compound	symmetry	method	cell volume per atom [Å³/atom]	measured
Rb	Im-3m	LAK	90	volume 87.10 Å³/atom (5 K, diffraction)
indium hydroxide	R-3, #148	HSE06+D3	9	-
Ba4Ga4SnSe12	P-421c, #114	rVV10	30	volume 28.69 Å³/atom (153 K, diffraction)
TaPt3	P21/m, #11	r2SCANh	15	volume 15.35 Å³/atom (diffraction)
vulcanite CuTe	Pmmn	rev-vdW-DF2	23	volume 22.45 Å³/atom (diffraction)
rutile MgF2	P42/mnm	AM05	11	volume 10.73 Å³/atom (diffraction)
BaHgSe2	Pmc21, #26	revPBE	34	volume 30.76 Å³/atom (153 K, diffraction)
RbInS2	C2/c, #15	PBE0	30	volume 29.33 Å³/atom (diffraction)
Ba2ZrS4	I4/mmm, #139	DFT-LDA	26	-
ErPdBi	F-43m	LAK	26	-
SmPO4	P21/c	RPBE	13	volume 11.85 Å³/atom (diffraction)
Zr5Sn3	P63/mcm, #193	r2SCANh	23	-
Ag8GeS6	Pna21, #33	r2SCAN meta-GGA	20	volume 19.99 Å³/atom (diffraction)
hexagonal yttrium indium oxide	P63cm, #185	r2SCAN+rVV10	14	volume 13.86 Å³/atom (diffraction)
AlB2-type HfB2	P6/mmm	r2SCAN+rVV10	10	volume 9.90 Å³/atom (diffraction)
rhombohedral antimony	-	DFT-LDA	29	volume 30.14 Å³/atom (diffraction)